Simulation summary

compound & space group & method & E$_{form}$ [eV/atom] & expt. \\
\hline
Hg$_{2}$MgTeO$_{6}$ & C2/m & DFT (r2SCAN) & -1.23 & - \\
InCs$_{3}$F$_{6}$ & Fm$\bar{3}$m & DFT (r2SCAN) & -2.96 & - \\
PtCs$_{2}$S$_{2}$ & Immm & DFT (r2SCAN) & -1.10 & - \\
LiAl(CN2)2 & C2/c & DFT (r2SCAN) & -0.64 & - \\
α-PbO2-type ZnF$_{2}$ & - & DFT (r2SCAN) & -2.59 & ZnF2 (P42/mnm): formation enthalpy -764.4 kJ/mol (298 K, fluorine bomb calorimetry) \\
PdLi$_{2}$ & P$\bar{3}$m1 & DFT (r2SCAN) & -0.35 & - \\
CdBaLi$_{8}$ & C2/m & r²SCAN+rVV10 & -0.03 & - \\
CHAsO & Pmn2$_{1}$ & optB86b-vdW & -0.10 & - \\
Lu$_{2}$C$_{3}$Cl$_{2}$ & P$\bar{3}$m1 & r²SCAN+D4 & -1.20 & - \\
YAG (Al$_{5}$Y$_{3}$O$_{12}$) & - & DFT (r2SCAN) & -3.58 & formation enthalpy -7177 kJ/mol (298 K, calorimetry) \\
Ge$_{2}$As$_{2}$Se$_{5}$ & P$\bar{3}$m1 & optB86b-vdW & -0.17 & - \\
ordered Cs$_{0.5}$Rb$_{0.5}$WO$_{3}$F & P1 & DFT (r2SCAN) & -2.60 & - \\
Cd5SbTe4 & I-4m2 & r²SCAN+rVV10 & -0.36 & - \\
SrIn & Pm-3m & DFT (PBEsol) & -0.46 & - \\
Cr2Se3 & P63/mcm & r²SCAN+rVV10 & -0.77 & Cr2Se3 (γ): formation enthalpy -246.7 kJ/mol, or -0.5114 eV/atom (298.15 K, from Gibbs energy at 453 K and calorimetric entropies, electrochemical cell) \\
Ga$_{2}$MgAs$_{2}$S$_{4}$ & P$\bar{3}$m1 & optB86b-vdW & -0.73 & - \\